orthorhombic Sn₂TaO₆ in Pnna
functional: r²SCAN+rVV10
cell volume per atom: 12.4 Å³ per atom

tetragonal Sc₃GaO₄ in P4/mmm
functional: DFT-r2SCAN
cell volume per atom: 13.5 Å³ per atom

CrNbRuSe6 in P1
functional: r²SCAN+rVV10
cell volume per atom: 21.0 Å³ per atom

orthorhombic Mn₂Ga₂AlSi in Pmm2
functional: DFT-r2SCAN
cell volume per atom: 13.7 Å³ per atom

tetragonal TiNbCrMnNi in P4mm
functional: DFT-r2SCAN
cell volume per atom: 13.8 Å³ per atom

orthorhombic ScGaHfO₅ in Pnma
functional: DFT-r2SCAN
cell volume per atom: 11.3 Å³ per atom

orthorhombic Ti₂SiO₆ in P222
functional: DFT-r2SCAN
cell volume per atom: 12.8 Å³ per atom

triclinic BaLaCuF₇ in P1
functional: DFT-r2SCAN
cell volume per atom: 14.5 Å³ per atom

monoclinic MoSbO₅ in Pc
functional: r²SCAN+rVV10
cell volume per atom: 12.6 Å³ per atom

LaAgRuO4 in P1
functional: r²SCAN+U
cell volume per atom: 13.8 Å³ per atom

InTaF3 in P1
functional: DFT-r2SCAN
cell volume per atom: 18.5 Å³ per atom

rhombohedral TiNb₃O₆ in R3̄
functional: r²SCAN+U
cell volume per atom: 13.1 Å³ per atom

tetragonal Cs₂BiH in I4mm
functional: DFT-r2SCAN
cell volume per atom: 50.6 Å³ per atom

orthorhombic W₃Sn₂ in Pmma
functional: DFT-r2SCAN
cell volume per atom: 23.0 Å³ per atom

trigonal FeGaGe₂ in P3̄m1
functional: DFT-r2SCAN
cell volume per atom: 18.6 Å³ per atom

Sc4Se5 in I4/mmm
functional: r²SCAN+rVV10
cell volume per atom: 22.3 Å³ per atom

tetragonal NbMn₃C in P4/nmm
functional: DFT-r2SCAN
cell volume per atom: 13.1 Å³ per atom

NaTaWN4 in Pm
functional: DFT-r2SCAN
cell volume per atom: 13.4 Å³ per atom

rhombohedral ZnInHfN₃ in R3m
functional: DFT-r2SCAN
cell volume per atom: 12.3 Å³ per atom

Tl4TiO4 in P42/n
functional: DFT-r2SCAN
cell volume per atom: 22.3 Å³ per atom

rhombohedral NiSi₂Sb in R3̄m
functional: r²SCAN+rVV10
cell volume per atom: 18.1 Å³ per atom

tetragonal ZnGeF₄ in I4̄
functional: DFT-r2SCAN
cell volume per atom: 14.6 Å³ per atom

K2Mn(CO3)2(O2) in P-1
functional: r²SCAN+U
cell volume per atom: 13.6 Å³ per atom

orthorhombic AlB₃C₃ in Pnma
functional: DFT-r2SCAN
cell volume per atom: 9.8 Å³ per atom

orthorhombic Na₂BeS₂ in Ibam
functional: r²SCAN+rVV10
cell volume per atom: 18.1 Å³ per atom

Sr2InGaO5 in Pnma
functional: DFT-r2SCAN
cell volume per atom: 14.6 Å³ per atom

orthorhombic Y₄B₃ in Pmma
functional: DFT-r2SCAN
cell volume per atom: 20.0 Å³ per atom

tetragonal Y₃Fe₄Rh₂Si₆ in I4/mmm
functional: DFT-r2SCAN
cell volume per atom: 15.9 Å³ per atom

cubic titanium(II) oxide in Pm3̄m
functional: DFT-r2SCAN
cell volume per atom: 11.1 Å³ per atom
experiment: TiO (Fm-3m): volume 9.11 Å³/atom (diffraction)

Y3TiO6 in R-3
functional: r²SCAN+U
cell volume per atom: 13.8 Å³ per atom

BaCo2GeO6 in P-1, no spin
functional: r²SCAN+U
cell volume per atom: 13.0 Å³ per atom

monoclinic Sb₂SiSe₅ in P2₁/c
functional: HSE06+D3
cell volume per atom: 26.3 Å³ per atom